First-principles data

With r2SCAN+D3(BJ), we obtain for a Sn-for-Ti substitution in alpha-titanous chloride (25% Sn-doped) a DOS near E_F (about ±0.4 eV) of 0.276 states/eV per atom, a spin polarization near the Fermi level of 66.05 %, a net magnetic moment of the simulation cell (spin only) of 2 μB and a largest atomic spin magnetic moment of 0.900 μB.

With HSE06@PBE, we obtain for Cd6Se3Te2S (#8) a calculated energy gap of 1.31 eV.

Calculations on the (100) surface of ZrCuSiAs (P4/nmm) (7.3 Å film) with optB86b-vdW yield a DOS near E_F (about ±0.2 eV) of 0.514 states/eV per atom.

Calculations on MgZnO2 (#187) with PBEsol yield a calculated minimum direct band gap of 1.917 eV. Experimentally, MgZnO2 (alloy, P63mc) has a band gap of 4.5 eV (film).

With PET-OMat-S (machine-learned potential), we obtain for Ga2NAs (P-4m2) an average volume per atom of 17.1 Å^3/atom.

With r2SCAN, we obtain for the (110) face of IrWO5 (#38) (slab thickness = 4.1 Å) a work function of 6.62 eV.

With PBEsol, we obtain for the (11-20) face of 15R-zinc monosulfide (slab thickness = 3.8 Å) a γ_surf of 0.41 J/m^2.

With r2SCAN, we obtain for the (010) face of Ga3AsN2 (#36) (slab thickness = 8.9 Å) an E_vac − E_CBM of 3.87 eV.

Calculations on Ti5Sn3 (#193) with PBEsol yield a unit-cell parameter a of 7.978 Å and a c of 5.373 Å. In experiments on it, a = 8.05, c = 5.45 Å (D8_8).

With r2SCAN, we obtain for Tl4In3GaSe8 (P-42m) a heat of formation of -0.67 eV/atom.

Calculations on the (100) face of LaNiBN (#129) (slab thickness = 7.5 Å) with r2SCAN yield a work function of 2.92 eV.

Calculations on the (001) face of W2MoSi6 (#21) (slab thickness = 13.2 Å) with LDA yield a work function of 4.50 eV.